Simulation summary

compound & symmetry & system & theory & remark & result & lab value \\
\hline
rhombohedral In2O3 & - & under +1.5% shear between [1-100] and [0001] & r2SCAN meta-GGA & - & lowest optical phonon at the zone centre (negative if imaginary) 127.3 cm⁻¹; mean electronic relative permittivity 4.473; long-wavelength refractive index (mean over directions) 2.115 & unstrained In2O3 (Ia-3): refractive index = 2.0778 (at 643.8 nm, minimum-deviation prism); unstrained In2O3 (bixbyite, Ia-3): electronic permittivity = 4.6 \\
AlPb & R-3m & - & r2SCAN meta-GGA & - & density of states within about 0.2 eV of the Fermi level 0.460 states/eV per atom; mean Fermi velocity 12.99 10⁵ m/s & - \\
ilmenite O3SnZn & - & +3% isotropic strain within the (0001) plane & rigid-ion Morse (force field) & - & volume 11.7 Å³ per atom & - \\
ordered Hf0.2Zr0.4Ti0.4N & I4/mmm, tetragonal & -1.2% isotropic strain within the (110) plane & revPBE & - & computed band gap 0.00 eV & - \\
Ir-Cu compound IrCu3 & Pmm2, orthorhombic & cell parameters taken from IrCo3 & DFT (PBE) & - & density of states within about 0.2 eV of the Fermi level 0.707 states/eV per atom; mean Fermi velocity 3.727 10⁵ m/s & - \\
ordered NiSn0.75Si0.25 & Pm, monoclinic & +1.5% isotropic strain within the (010) plane & rSCAN & - & density of states within about 0.2 eV of the Fermi level 0.314 states/eV per atom & - \\
scandium aluminum oxide (ScAlO3) & Cc, monoclinic & - & DFT (PBE) & - & hole mass (harmonic mean over directions) 3.039 m_e & - \\
Nb2PdS3Se3 & - & sheet & DFT (PBEsol) & - & computed band gap 0.00 eV & - \\
manganese palladium cadmium antimonide (Mn2PdCdSb2) & R3m, rhombohedral & - & DFT (PBEsol) & not the ground state & formation energy 0.17 eV per atom & - \\
BaSrRhO4 & I4mm & - & DFT (PBE) & - & volume 14.9 Å³ per atom & - \\
ordered WS1.25Se0.75 & P3m1, trigonal & -1% isotropic strain within the (0001) plane & r2SCAN meta-GGA & - & mean electron effective mass 0.59 electron masses & - \\
cesium cadmium zinc oxide (Cs2CdZnO3) & Pc, monoclinic & +1% isotropic strain within the (100) plane & DFT (PBEsol) & - & computed smallest direct gap 0.918 eV & - \\
ordered InSe0.5S0.5 & - & sheet & WC & - & mean electron effective mass 0.21 electron masses & - \\
Ni-Cu-In compound NiCuIn4 & I422, tetragonal & - & DFT (PBE) & without LO-TO splitting & highest zone-center phonon frequency 204 cm⁻¹ & - \\
CdCl3Mg2Sb & P4/mmm, tetragonal & - & DFT (PBE) & - & bulk modulus 43 GPa & - \\
CSi3 & P3m1 & +1.8% shear strain between [0001] and [1-100] & Tersoff (force field) & - & energy relative to the unstrained cell 0.989 meV/atom; shear stress 1.226 GPa & - \\